Simulation summary

B2 MgAg / PET-MAD-S 1.6 (machine-learned potential) (remark: without LO-TO splitting) / top zone-centre optical mode: 206 1/cm
c-boron nitride, under 16 GPa pressure / DFT (PBEsol) (remark: without LO-TO splitting) / top zone-centre optical mode: 1099 1/cm; vs experimental value: BN (F-43m) at ambient pressure: highest zone-centre phonon = 1054 cm⁻¹
BaMg2P2 [P-3m1] / DFT (PBEsol) (remark: without LO-TO splitting) / top zone-centre optical mode: 302 1/cm
hcp lutetium, +1% strain applied along the [0001] axis / DFT (PBEsol) (remark: without LO-TO splitting) / top zone-centre optical mode: 122 1/cm
delta′-NbN [P63/mmc], -1% biaxial strain in the (0001) plane / PET-MAD-S 1.6 (machine-learned potential) (remark: without LO-TO splitting) / top zone-centre optical mode: 675 1/cm
HfWRuC [P-6m2] / PET-OMAD-S (machine-learned potential) (remark: without LO-TO splitting) / top zone-centre optical mode: 649 1/cm
B3 beryllium sulfide / DFT (PBE) (remark: without LO-TO splitting) / top zone-centre optical mode: 559 1/cm
BeCdZnTe3 [P3m1] / PET-OMAD-S (machine-learned potential) (remark: without LO-TO splitting) / top zone-centre optical mode: 467 1/cm